DFT-HSE06 gives indium bismuthide (InBi) (P4/nmm, #129) ([110] axis strained uniaxially by +1%) a calculated E$_{gap}$ of 0.00 eV. DFT (LDA) gives GaAl$_7$P$_2$As$_6$ (Pm, #6) (biaxially strained by -1% in the (100) plane) a calculated E$_{gap}$ of 1.23 eV. PBEsol+DMFT predicts that Pd2CoSn (F-43m) has a calculated E$_{gap}$ of 0.00 eV. SevenNet-l3i5 (machine-learned potential) predicts that hexagonal InGaO3 (P63/mmc) has a ΔE$_f$ of -1.72 eV/atom. r2SCAN+D3(BJ) predicts that C$_{22}$H$_{14}$N$_2$ (P2$_1$/c, #14) (under an applied pressure of 3 GPa) (remark: without LO-TO splitting) has a highest-frequency Γ mode without LO–TO splitting of 3557 cm⁻¹. PET-OMat-S (machine-learned potential) gives MoCo$_3$Si$_4$ (R3, #146) (+1% equibiaxial strain in (0001), other strain components zero) a strain-induced change in total energy of 2.985 meV per atom and a half-trace of the in-plane stress tensor (compression negative) of 3.862 GPa. DFT (LDA) predicts that Ru$_2$CoPt$_4$Al (P4/mmm, #123) (remark: not the ground state) has a near-Fermi-level density of states (DOS, window half-width ≈ 0.2 eV) of 1.208 states/eV per atom, a near-E$_F$ spin polarization of -20.17 % and a largest atomic spin magnetic moment of 1.670 μ_B. optB88-vdW predicts that ZrSi (Cmmm) has an average volume per atom of 18.6 Å³ per atom. Experimentally, ZrSi (Cmcm) has a volume of 17.49 Å³/atom (diffraction). GFN1-xTB (tight binding) gives Al$_7$N$_2$P$_2$As$_3$ (Cm, #8) an average volume per atom of 18.3 Å³ per atom. DFT-r2SCAN gives Ni$_6$Cu$_5$Al (Immm, #71) ([010] axis strained uniaxially by +1%) an average volume per atom of 11.0 Å³ per atom. optPBE-vdW gives CoIn$_3$ (P4$_2$/mnm, #136) ([110] axis strained uniaxially by +0.75%) a calculated E$_{gap}$ of 0.00 eV. DFT-r2SCAN predicts that NiCo2Ge2 (P4/mbm) (at 10 GPa) has a lattice constant a of 6.558 Å, a unit-cell edge length c of 2.649 Å, a mass density of 9.379 g/cm³, a mean nearest-neighbor separation of 2.329 Å, a minimum first-shell coordination distance d$_{min}$ of Co of 2.293 Å and a first-shell Co bond distance (max.) of 2.857 Å. PET-OMat-S (machine-learned potential) gives ZnInGaSe$_2$Te$_2$ (C2, #5) a lowest optical phonon frequency at Γ (imaginary shown as negative) of 54.34 cm⁻¹. DFT (LDA) gives AuAlO$_2$ (I-42d, #122) (at the lattice parameters of AgAlO$_2$) a near-Fermi-level density of states (DOS, window half-width ≈ 0.2 eV) of 0.405 states/eV per atom. revTPSS gives PtNiAl2 (Pm-3m) a near-Fermi-level density of states (DOS, window half-width ≈ 0.4 eV) of 0.418 states/eV per atom. DFT-r2SCAN gives Y$_4$HfZr$_3$O$_{14}$ (R-3m, #166) (biaxially strained by -3% in the (0001) plane) a half-trace of the in-plane stress tensor (compression negative) of -11.03 GPa. PET-OMat-S (machine-learned potential) predicts that TaAu2 (Immm) (remark: without LO-TO splitting) has a highest-frequency Γ mode without LO–TO splitting of 149 cm⁻¹. r2SCAN+rVV10 predicts that TiCoSi (F-43m, #216) has a ΔE$_f$ of -0.55 eV/atom. DFT-PBEsol predicts that MgAg$_2$TeSe$_4$ (Imma, #74) (biaxially strained by +1% in the (010) plane) has a strain-induced change in total energy of 1.076 meV per atom and a half-trace of the in-plane stress tensor (compression negative) of 0.824 GPa. v2-sregTM predicts that MgCoNi3O8 (R-3m) (+3% biaxial strain in the (11-20) plane) has a calculated E$_{gap}$ of 0.00 eV. DFT-PBEsol gives PdNi2Co2In (P3m1) a mass density of 9.955 g/cm³, a mean nearest-neighbor separation of 2.457 Å, a lattice constant a of 4.117 Å, a unit-cell edge length c of 5.187 Å and an average of the 14 shortest interatomic distances from the Co site of 2.706 Å. DFT-PBEsol gives Mn$_2$CoNi$_4$ (Imm2, #44) (remark: doubtful) a magnetization M of 0.43 Bohr magnetons per atom. DFT-r2SCAN gives YZn$_2$Al (P6$_3$/mmc, #194) a near-Fermi-level density of states (DOS, window half-width ≈ 0.2 eV) of 0.205 states/eV per atom, a VRH shear modulus G of 46.22 GPa, a Hill-averaged Young's modulus of 115.7 GPa, a c$_{11}$ of 150.5 GPa, a c$_{12}$ of 60.22 GPa and a c$_{13}$ of 54.12 GPa. DFT-PBEsol predicts that Cs2NiCl5 (P4/mmm) has an incompressibility of 14 GPa.